compound, symmetry, case, experiment, method, remark, result
intermetallic RhAuSn₂ (11-20) surface, "P-3m1, trigonal", film 10.4 angstroms in thickness, -, PBEsol, -, γ_surf 1.13 J/m²
Ba3Sr4O7, Immm, "Pb substituting for Sr (site 2 of 2), 1 in 8", -, PBEsol, -, substitution energy 3.29 eV
intermetallic VPd₂Cu, "P4/mmm, tetragonal", -, -, PBEsol, -, electronic density of states near the Fermi level (within about 0.2 eV) 0.879 states/eV per atom; isotropic shear modulus μ (Hill approximation) 82.02 GPa; E_Hill 216.5 GPa; C11 324.1 GPa; C12 120.7 GPa; C13 161.5 GPa
zirconium manganese germanide (ZrMnGe₂), "P4/nmm, tetragonal", "(100) facet, film 11.2 angstroms in thickness", -, LDA, -, work function 4.30 eV
La6 N1 O1 Sn2, "Fm-3m, cubic", "C replacing O, site fraction 1/4", -, HSE06, -, substitution energy 5.32 eV
intermetallic Ir₂Pd₃ (10-11) surface, "R-3m, rhombohedral", film 9.4 angstroms in thickness, -, HSE06, -, computed band gap 0.00 eV
intermetallic Ca₂RuZn₆ (0001) surface, "P-3m1, trigonal", film 17.4 angstroms in thickness, -, r2SCAN, -, electronic density of states near the Fermi level (within about 0.2 eV) 0.458 states/eV per atom
cesium potassium iridium fluoride (Cs₂KIrF₆), "Fm-3m, cubic", "(110) facet, film 6.4 angstroms in thickness", -, r2SCAN+SOC, -, electron affinity (EA) 1.17 eV
intermetallic Sc₃RhCu₂, -, "film with its surfaces parallel to the (10-10) planes, parent-cubic {211} orientation, with a thickness of about 8 Å", -, r2SCAN, -, work function 3.43 eV
intermetallic Pd₅AuIn₃, "P6₃/mcm, hexagonal", "Zn replacing Pd (14-fold site), site fraction 1/20", -, r2SCAN+SOC, doubtful: it includes the strain energy of another functional's geometry, substitution energy 0.21 eV
Sn2Si5C, I-4, -, -, HSE06, -, m_e* 0.24 m_0
NaBeSb, P4/nmm, -, NaBeSb (P63/mmc): volume = 23.10 Å³/atom (diffraction), PET-OMAD-S (machine-learned potential), -, mean atomic volume 20.9 Å3/atom
Cd3Zn5Se8, Pmm2, "neutral Cd vacancy (site 1 of 3), 32-atom cell", -, r2SCAN, -, computed widest band gap in the vicinity of the Fermi level 1.395 eV; computed HOMO-LUMO gap 0.000 eV
Ca2CoCuO4, Cmmm, -, -, PBEsol, -, net spin moment 0.30 μB per atom
Al1 As5 B1 Ga3, "Cm, monoclinic", "Sn replacing Ga (site 2 of 3), site fraction 1/15", -, HSE06, -, computed widest band gap in the vicinity of the Fermi level 1.239 eV; computed HOMO-LUMO gap 0.000 eV
CdHg2STe2, C2, "neutral Te vacancy, 24-atom cell, from the pure elements", -, MACE-MPA-0+D3(BJ) (machine-learned potential), -, defect formation enthalpy ΔH_f 1.31 eV
Pt3 S5 Se5 Zr2, "P3m1, trigonal", "neutral native Se interstitial, 45-atom cell, μ_i = μ_i(pure element)", -, r2SCAN+rVV10, -, defect formation enthalpy ΔH_f 1.77 eV
intermetallic CoCuAl₂, "Fm-3m, cubic", -, -, PBEsol, without LO-TO splitting, maximum zone-center phonon frequency (no LO-TO splitting) 331 cm⁻¹
intermetallic ScMnAl, "Imma, orthorhombic", -, -, AM05, -, electronic density of states near the Fermi level (within about 0.4 eV) 1.088 states/eV per atom
intermetallic VCr₂Mn₃, "P4/mmm, tetragonal", -, -, r2SCAN+rVV10, -, electronic density of states near the Fermi level (within about 0.4 eV) 1.189 states/eV per atom
InGaS2, P63mc, "sheet, 1 layer", -, PBEsol+D3(BJ), -, reciprocal of the direction-averaged inverse hole effective mass 3.282 m_0
Cd1 Mg1 S1 Se1, "Cm, monoclinic", -, -, r2SCAN, -, mean atomic volume 25.7 Å3/atom
intermetallic AuAg, "P-3m1, trigonal", -, -, r2SCAN, -, unit-cell parameter a 2.879 Å; c-axis length 9.687 Å
intermetallic PtAuAg₂ (010) surface, "C2/m, monoclinic", film 4.2 angstroms in thickness, -, PBEsol, -, work function 4.81 eV